Crystal, Space group, System, Method, Result, measured
AgSbTeSe, P3m1, -, r2SCAN+rVV10, energy of formation -0.13 eV/atom, -
trigonal AgBi2Te4, P-3m1, -, r2SCAN+rVV10, volume 31.6 Å³/atom, -
ScTi4Co3Pd12, P4mm, -, DFT (r2SCAN), density 9.80 g/cm³; energy above competing phases 25 meV/atom; cohesive energy 4.90 eV/atom; states at Fermi level 0.28 per eV per atom, -
tetragonal InWN3, I-42d, -, DFT (r2SCAN), density 6.77 g/cm³; energy above competing phases 202 meV/atom; cohesive energy 5.07 eV/atom, -
trigonal CaAl4As4S, P3m1, -, DFT (r2SCAN), energy of formation -0.96 eV/atom, -
tetragonal Sr2NiN2, I4/mmm, (110) surface, r2SCAN+rVV10, surface energy 0.78 J/m2, -
SrCa2In2N4, C2/c, -, DFT (r2SCAN), energy of formation -0.57 eV/atom, -
Au2ScRuO6, C2, -, DFT (r2SCAN), energy of formation -1.34 eV/atom, -
orthorhombic Cu4VO4, Pban, -, r2SCAN+U, energy of formation -1.11 eV/atom, -
ilmenite-type MgGeO3, -, -, DFT (r2SCAN), static permittivity 10.2, "MgGeO3 (Pbca): static permittivity 6.8 (polycrystal, microwave dielectric measurement)"
tetragonal CuZn3Fe8O16, P-4m2, -, r2SCAN+U, largest atomic moment 4.00 μB; magnetisation 0.00 T; lead of parallel spins over the best other order -8 meV per magnetic atom, -
tetragonal Co3Ni, I4/mmm, (001) surface, DFT (r2SCAN), surface energy 2.53 J/m2, -
tetragonal TiNbMn4SnSb, P4/mmm, (112) surface, DFT (r2SCAN), work function 4.28 eV, -
AlSi, P2/c, -, DFT (r2SCAN), volume 18.4 Å³/atom, -
orthorhombic YMnC2, Amm2, -, DFT (PBEsol), energy of formation -0.30 eV/atom, -
rhombohedral CrSiO4(TeO3), R-3m, -, r2SCAN+rVV10, density 3.69 g/cm³; energy above competing phases 218 meV/atom; cohesive energy 4.88 eV/atom, -